Computed values

Task: estimate the HSEsol result for tetragonal AlIn2As3(100) (#119) (10.5 Å film).
Answer: computed E_gap 1.4 eV

Task: estimate the r²SCAN+rVV10 result for a neutral Sb interstitial in trigonal AlGaInSb3 (#156) (24-atom cell, from the pure elements) (remark: doubtful: it includes the strain energy of another functional's geometry).
Answer: energy of formation 3.0 eV

Q: What does PBE give for As incorporated on the C sublattice (site 3 of 5) in trigonal MoSi4C5 (#156) (1 in 20)?
A: The density of states N(E) averaged over approximately E_F ± 0.4 eV is 0.189 states/eV per atom.

Task: estimate the PBE+D3(BJ) result for a neutral C vacancy in wurtzite SnC (P63mc) (36-atom cell, Sn-rich) (remark: doubtful: it includes the strain energy of another functional's geometry).
Answer: energy of formation 2.2 eV

Q: What does PBEsol give for monoclinic Pb4SSeTe2(010) (#12) (6.6 Å film)?
A: The electron work function is 4.4 eV.

Q: What does PBE give for Si substituting for P in wurtzite BP (P63mc) (1 in 18) (remark: doubtful: it includes the strain energy of another functional's geometry)?
A: The substitutional energy is 1.6 eV.

Task: estimate the PBEsol result for tetragonal Al4Bi2ScLaO12 (#111).
Answer: conduction-band effective mass 0.43 m0

Task: estimate the r²SCAN+D3(BJ)-ATM result for a 2D sheet of rhombohedral tungsten(IV) sulfide (3 layers) (remark: doubtful).
Answer: ionization energy 5.3 eV
In the lab, WS2 (R3m) shows an ionisation energy of 5.74 eV (film, 1 layer).

Q: What does PBE+D3(BJ) give for a 2D sheet of rhombohedral WSSe (#160) (1 layer)?
A: The cleavage energy E_cl is 0.6 J m⁻².

Task: estimate the HSE06 result for Cs incorporated on the Ba sublattice in cubic barium boride (#221) (1 in 4) (remark: doubtful).
Answer: total spin magnetic moment of the cell 0.245 Bohr magnetons and largest on-site spin moment 0.006 Bohr magnetons

Task: estimate the PBE result for a neutral Mg vacancy (site 2 of 3) in Mg5CdO6 (C2/m) (36-atom cell).
Answer: total spin magnetic moment of the cell 2 Bohr magnetons and largest on-site spin moment 0.170 Bohr magnetons

Q: What does PET-OMat-S+D3(BJ) (machine-learned potential) give for a 2D sheet of orthorhombic MoWSSe3 (#31) (1 layer)?
A: The formation energy from the elements is -0.6 eV atom⁻¹.

Q: What does PBE+D3(BJ) give for a 2D sheet of 4H-stannic selenide (5 layers)?
A: The ⟨d_NN⟩ is 2.726 Å, the z_max − z_min of the atomic positions is 27.31 Å and the average spacing between adjacent layers is 6.030 Å.

Task: estimate the PBEsol result for rhombohedral LuLaCO (#160).
Answer: cell parameter a 3.552 Å, length of lattice vector c 17.60 Å, mass density 8.857 g/cc, ⟨d_NN⟩ 2.453 Å and closest atom–atom distance 2.412 Å

Task: estimate the PBE result for hexagonal molybdenum mononitride (#194) (under -1% of biaxial strain in the (0001) plane).
Answer: density of states N(E) averaged over approximately E_F ± 0.4 eV 0.438 states/eV per atom

Q: What does PBEsol give for the (100) surface of β-Ga2O3 (C2/m) (17.9 Å film)?
A: The ionization energy is 7.1 eV.